First-principles data

Crystal; Symmetry; System; Theory; Remark; Average volume per atom [Å3/atom]; lab value
alpha-GeTe; R3m; +1.2% uniaxial strain along [0001]; GGA-PBEsol; -; 26; unstrained GeTe (Fm-3m): volume 27.27 Å³/atom (diffraction)
BiCo2NaO6; P4mm, no. 99; -; PBE+U; -; 13; -
KCNSe; Pbcm, no. 57; -; r²SCAN; -; 23; -
ordered Sc0.5In0.5N; R-3m, no. 166; +0.5% isotropic strain within the (0001) plane; PET-OMAD-S+D3(BJ) (machine-learned potential); -; 12; -
ZrWN2; R-3m; at 10 GPa; CHGNet 0.3.0 (machine-learned potential); -; 11; -
Li2GeWO6; R-3, no. 148; +2.4% isotropic strain within the (10-10) plane; LDA; -; 10; -
TiSnPb2O6; P4mm, no. 99; -; GGA-PBE; -; 14; -
GePbC2; R3m; -; MACE-MPA-0 (machine-learned potential); doubtful: it relaxed to a cell whose proportions differ from the given one's by over 8%; 17; -